Calculated properties

* MgHfN2 [Fd-3m], spin-paired calculation: DFT-HSE06 V/N 11.2 A^3/atom
* CaAu2AsTe [P3m1]: DFT-r2SCAN V/N 25.5 A^3/atom
* NaInTe2 [I-42d], no spin: r2SCAN+rVV10 V/N 37.2 A^3/atom; vs measured: NaInTe2 (I4/mcm): volume = 31.53 Å³/atom (diffraction)
* HgIn2Se2S2 [F-43m]: r2SCAN+rVV10 V/N 24.8 A^3/atom
* Ca8Au3Si12 [Cmmm]: DFT-r2SCAN V/N 21.8 A^3/atom
* KHf12B16Bi7 [R3m]: r2SCAN+rVV10 V/N 16.1 A^3/atom
* Hf2Zr3Nb3N8 [Im-3m]: DFT-r2SCAN V/N 11.4 A^3/atom
* CsLiZn12Al2 [Amm2]: r2SCAN+rVV10 V/N 17.8 A^3/atom
* FeAl3O6 [R3]: DFT-HSE06 V/N 8.9 A^3/atom
* Ca7Zn16GeSb16 [C2/m]: HSEsol V/N 24.6 A^3/atom
* Sr3Ta2O7 [Cmcm]: DFT-r2SCAN V/N 13.9 A^3/atom
* Li2NiCoO4 [P2/m]: r2SCAN+U V/N 8.2 A^3/atom
* CsTaS3 [Cmc21]: r2SCAN+rVV10 V/N 27.6 A^3/atom
* GaPO4 [Pna21]: DFT-HSE06 V/N 17.4 A^3/atom; vs measured: GaPO4 (P3121): volume = 12.74 Å³/atom (293 K, diffraction)
* Ba2Gd5Sb3Te4 [P3m1]: DFT-r2SCAN V/N 33.8 A^3/atom
* Mo2Al3B2 [Cmmm]: DFT-r2SCAN V/N 12.1 A^3/atom